Simulation summary

Formula & Space group & System & measured & Method & Remark & Result \\
\hline
Co2Ni3Ag & P4/mmm & -0.75% biaxial strain in the (001) plane & - & DFT (LDA) & - & total magnetic moment per atom 0.91 μ_B/atom \\
YTi$_{3}$ & Cmcm & at the lattice parameters of ScTi$_{3}$ & - & rev-vdW-DF2 & - & theoretical VBM–CBM gap 0.00 eV \\
NbW$_{3}$ & P4/mmm & - & - & hybrid DFT (HSE06) & - & lowest zone-centre optic mode frequency (negative when imaginary) 156.2 cm⁻¹ \\
Y$_{2}$Si & Cmcm & - & - & r²SCAN+SOC & - & mean atomic volume 26.1 Å3/atom \\
MnPtCoNi$_{5}$ & P4/mmm & - & - & hybrid DFT (HSE06) & - & mean atomic volume 12.1 Å3/atom \\
Ta2Ti2GeSi & P4mm & on the lattice of Ta2V2GeSi & - & r²SCAN-L & - & density of electronic states g(E) within roughly 0.2 eV on either side of the Fermi level 0.556 states/eV per atom \\
TaRuPt$_{4}$ & F$\bar{4}$3m & - & - & MACE-MPA-0 (machine-learned potential) & - & E$_{form}$ -0.01 eV per atom \\
Pb$_{3}$GeSSe$_{3}$ & Cm & - & - & DFT-PBEsol & - & elastic Debye temperature θ$_{D}$ 200.2 K \\
La2NiGe3 & Pmm2 & - & - & DFT-PBEsol & - & mean atomic volume 21.5 Å3/atom \\
AgZnHgI$_{5}$ & P1 & - & - & DFT-PBEsol & - & CBM effective mass 0.34 m_0 \\
Ti$_{4}$AgC$_{2}$Sb & P$\bar{6}$m2 & - & - & DFT-PBEsol & without LO-TO splitting & highest optical phonon frequency at Γ 628 cm⁻¹ \\
AlBAs$_{2}$ & P$\bar{4}$m2 & -2% equibiaxial strain in (100) & - & DFT-PBEsol & without LO-TO splitting & highest optical phonon frequency at Γ 633 cm⁻¹ \\
SrCaAuAs & F$\bar{4}$3m & - & - & DFT (r2SCAN) & - & CBM effective mass 0.16 m_0 \\
ordered CdS$_{0.25}$Se$_{0.25}$Te$_{0.5}$ & R$\bar{3}$m & external pressure of 1.5 GPa & - & DFT-PBEsol & without LO-TO splitting & highest optical phonon frequency at Γ 201 cm⁻¹ \\
GaAl$_{2}$P$_{2}$Sb & I$\bar{4}$m2 & - & - & DFT (r2SCAN) & - & E$_{form}$ -0.44 eV per atom \\
AgTl$_{3}$P$_{2}$Se$_{2}$ & P$\bar{4}$m2 & at the lattice parameters of AgIn$_{3}$P$_{2}$Se$_{2}$ & - & SOGGA11-X & doubtful: the run may have ended in a false, metastable or unconverged electronic or spin state & theoretical VBM–CBM gap 0.75 eV \\
β-ZrSi & - & +1% equibiaxial strain in (010) & - & WC & - & density of electronic states g(E) within roughly 0.2 eV on either side of the Fermi level 0.299 states/eV per atom \\
CoPtAl5 & Cm & - & - & DFT (LDA) & - & theoretical VBM–CBM gap 0.00 eV \\
MnAl$_{2}$ & P4/mmm & - & - & hybrid DFT (HSE06) & - & total magnetic moment per atom 1.01 μ_B/atom \\
hexagonal-diamond Ge & - & +3% axial strain in the [1$\bar{1}$00] direction & Ge (P63/mmc): a = 3.986, c = 6.577 Å (nanostructure, synchrotron X-ray diffraction); unstrained Ge (Fd-3m): density 5.33 g/cm³ (300 K) & DFT (r2SCAN) & - & cell parameter a 4.078 Å; lattice constant c 6.575 Å; ρ$_{calc}$ 5.187 g/cm3; average nearest-neighbor distance ⟨d$_{NN}$⟩ 2.464 Å; shortest center-to-vertex distance in the Ge coordination polyhedron 2.464 Å; distance from Ge to its farthest first-shell neighbor 2.489 Å \\
Si$_{3}$CGe$_{2}$ & I$\bar{4}$m2 & - & - & DFT-PBEsol & - & E$_{form}$ 0.27 eV per atom \\
BaS$_{2}$ & I4/mcm & +1.5% equibiaxial strain in (001) & unstrained BaS2 (C2/c): volume 29.04 Å³/atom (diffraction) & DFT-PBEsol & - & mean atomic volume 27.1 Å3/atom \\
In$_{3}$Al$_{3}$P$_{2}$Sb$_{4}$ & P3m1 & at 6 GPa & - & HISS & - & mean atomic volume 26.3 Å3/atom \\
Zn$_{6}$S$_{2}$Te$_{3}$Se & Cm & - & - & DFT (LDA) & doubtful: it includes the strain energy of another functional's geometry & E$_{form}$ -0.57 eV per atom \\
Hf$_{2}$SnBiSb$_{2}$ & Cm & - & - & DFT-PBEsol & - & bulk modulus B 93 GPa \\
BaCaPt$_{2}$O$_{6}$ & Amm2 & - & - & r²SCAN+D3(BJ)-ATM & - & ε$_{∞}$ (isotropic average) 7.068; polarization-averaged long-wavelength refractive index 2.659 \\
Nb$_{3}$WS$_{8}$ & R3m & - & - & r²SCAN+D3(BJ) & - & E$_{form}$ -1.21 eV per atom \\
MgCdZnMoO$_{6}$ & R3 & - & - & DFT (r2SCAN) & without LO-TO splitting & highest optical phonon frequency at Γ 801 cm⁻¹ \\
NbW & Cmme & - & - & DFT (LDA) & - & mean atomic volume 16.1 Å3/atom \\
VSi$_{2}$ & Fddd & - & - & vdW-DF2 & - & density of electronic states g(E) within roughly 0.2 eV on either side of the Fermi level 0.494 states/eV per atom \\
ScNi$_{2}$P$_{2}$ & I4/mmm & - & - & optPBE-vdW & - & lowest zone-centre optic mode frequency (negative when imaginary) 127.1 cm⁻¹ \\
SrTe$_{2}$ & I4/mcm & - & - & DFT (r2SCAN) & - & theoretical direct band gap 1.624 eV \\